Computed values

We ran DFT (r2SCAN) on BaCa₂Zn₂Ga₂ (#166) and found that its V/N is 26.9 A^3/atom.
When Ca₂TiGeO₆ (#87) is calculated with rigid-ion Morse (force field), the V/N is 10.9 A^3/atom.
We ran rVV10 on C₃H₅N₉ (#2) ((001) plane strained biaxially by -1.5%) and found that its V/N is 9.5 A^3/atom. Experimentally, unstrained C3H5N9 (P-1) has a volume of 9.92 Å³/atom (150 K, diffraction).
When CuZrP₂ (#129) is calculated with DFT (PBEsol), the V/N is 14.6 A^3/atom.
We ran DFT (r2SCAN) on Ca₇In₃O₂ (#65) (external pressure of 1.5 GPa) and found that its V/N is 23.0 A^3/atom.
We ran BLYP on V₇AlN₂ (#225) and found that its V/N is 12.6 A^3/atom.
When alpha-AgGaO2 (R-3m) is calculated with WC, the V/N is 12.1 A^3/atom. Experimentally, AgGaO2 (Pna21) has a volume of 13.59 Å³/atom (293 K, diffraction).
When gamma titanium aluminide (+0.75% axial strain in the [110] direction) is calculated with r2SCAN+rVV10, the V/N is 16.0 A^3/atom.
We ran hybrid DFT (HSE06) on LaYNi₄Ga₂ (#187) ((0001) plane strained biaxially by +2.4%) and found that its V/N is 17.7 A^3/atom.
When Cu₂VGaO₄ (#187) is calculated with DFT (r2SCAN), the V/N is 10.9 A^3/atom.
When Ba₂Ca₂PBiS (#107) is calculated with DFT (r2SCAN), the V/N is 33.8 A^3/atom.
When SbPS (P4/nmm) is calculated with rVV10, the V/N is 21.1 A^3/atom.
We ran MACE-MPA-0 (machine-learned potential) on Sr₃Ni₂O₅ (#71) and found that its V/N is 14.5 A^3/atom.
We ran DFT (PBEsol) on MgHgZn₂TeSe₃ (#8) (67% unlike-species pairs, Cm ordering) and found that its V/N is 26.2 A^3/atom.
When CdBi₂S₄ (#12) is calculated with hybrid DFT (HSE06), the V/N is 25.5 A^3/atom.
We ran DFT (r2SCAN) on Mg7CuO8 (P4/mmm) and found that its V/N is 9.3 A^3/atom.
We ran DFT (LDA) on carbon oxysulfide (#160) (external pressure of 6 GPa) and found that its V/N is 14.0 A^3/atom.
We ran hybrid DFT (HSE06) on SrCa₄Mg (#123) and found that its V/N is 42.0 A^3/atom.
We ran DFT (r2SCAN) on Cd₃ZnS₂Te₂ (#25) and found that its V/N is 28.4 A^3/atom.
We ran HISS on ordered Ba₀.₅Sr₀.₅O (#123) and found that its V/N is 19.1 A^3/atom.
When Y₂ScAlN₄ (#12) (+1% axial strain in the [010] direction) is calculated with DFT (PBEsol), the V/N is 12.1 A^3/atom.
We ran hybrid DFT (HSE06) on Ru4IrCoSi2 (P-4m2) (remark: doubtful) and found that its V/N is 13.3 A^3/atom.
When NaAlS₂ (#164) is calculated with SevenNet-0+D3(BJ) (machine-learned potential), the V/N is 17.4 A^3/atom.
When CdMnSe₂ (#8) ((001) plane strained biaxially by -1.6%) is calculated with PET-OMat-S (machine-learned potential), the V/N is 27.3 A^3/atom.